DFT results

[r2SCAN] CaZnGa [P63/mmc]: volume = 21.3 Å³/atom
[r2SCAN] TaMoN [P4/nmm]: volume = 12.3 Å³/atom [experiment: volume = 12.34 Å³/atom (diffraction)]
[AM05] La2NCl [R-3m]: volume = 21.2 Å³/atom
[PET-OMat-S (machine-learned potential)] LaInTe [P4/nmm]: volume = 31.4 Å³/atom
[PBEsol] RaMg2TeS2 [Immm]: volume = 26.4 Å³/atom
[revTPSS] Ca2Ir2AlSi [P4mm]: volume = 20.5 Å³/atom
[vdW-DF2] AlB2N2P [I-4m2]: volume = 9.8 Å³/atom
[SOGGA] VTi3C2Si2 [Pmm2]: volume = 12.8 Å³/atom